Relaxed structures from a DFT study of AlSb (F-43m) with S on 3.12% of the Sb sites (5.4×10²⁰ cm⁻³); periodic array of neutral dopants, at the undoped r2SCAN+rVV10 lattice

They can include metastable forms, forms that only their symmetry keeps from distorting, and reference structures, such as a clean host or a free molecule. Many lattices were held, and may come from another functional.

A doped cell (32 Al, 1 S and 31 Sb atoms), relaxed in r2SCAN on the undoped crystal's lattice:
64
Lattice="12.3163 0 0 0 12.3163 0 0 0 12.3163" pbc="T T T"
Al 3.083 3.076 0.003
Al 0.004 6.156 0.002
Al 6.144 6.173 0
Al 9.242 9.234 0.002
Al 6.16 12.313 0.002
Sb 1.544 1.498 1.502
Sb 7.703 1.534 1.539
Sb 4.621 4.618 1.54
Sb 10.783 4.613 1.539
Sb 1.543 7.735 1.502
Sb 7.699 7.697 1.54
Sb 4.583 10.775 1.502
Sb 10.82 10.773 1.502
Al 0.008 3.059 3.063
Al 6.163 3.076 3.082
Al 3.08 6.174 3.064
Al 9.242 6.155 3.081
Al 0.005 9.234 3.08
Al 6.144 9.237 3.063
Al 3.083 12.314 3.08
Al 9.258 12.31 3.063
Sb 4.62 1.535 4.623
Sb 10.782 1.535 4.616
Sb 1.544 4.617 4.62
Sb 7.702 4.616 4.621
Sb 4.621 7.697 4.619
Sb 10.783 7.697 4.623
Sb 1.544 10.774 4.62
Sb 7.7 10.774 4.62
Al 3.079 3.06 6.177
Al 9.24 3.077 6.16
Al 0.008 6.173 6.177
Al 6.163 6.154 6.161
Al 3.083 9.234 6.161
Al 9.257 9.238 6.176
Al 0.002 12.314 6.159
Al 6.143 12.31 6.177
Sb 1.54 1.5 7.737
Sb 7.697 1.535 7.701
Sb 4.619 4.613 7.702
Sb 10.782 4.62 7.701
Sb 1.544 7.735 7.739
Sb 7.703 7.698 7.702
Sb 4.582 10.774 7.739
Sb 10.817 10.776 7.736
Al 0.003 3.078 9.238
Al 6.144 3.059 9.243
Al 3.083 6.157 9.24
Al 9.258 6.173 9.242
Al 6.16 9.235 9.24
Al 9.24 12.315 9.238
Al 0.088 9.323 9.324
Al 2.993 12.229 9.325
Sb 4.582 1.498 10.78
Sb 10.818 1.5 10.776
Sb 1.544 4.616 10.779
Sb 7.7 4.617 10.779
Sb 4.583 7.735 10.779
Sb 10.82 7.734 10.78
S 1.539 10.778 10.776
Sb 7.701 10.774 10.779
Al 2.993 9.324 12.23
Al 0.089 12.229 12.229
Al 9.257 3.06 12.315
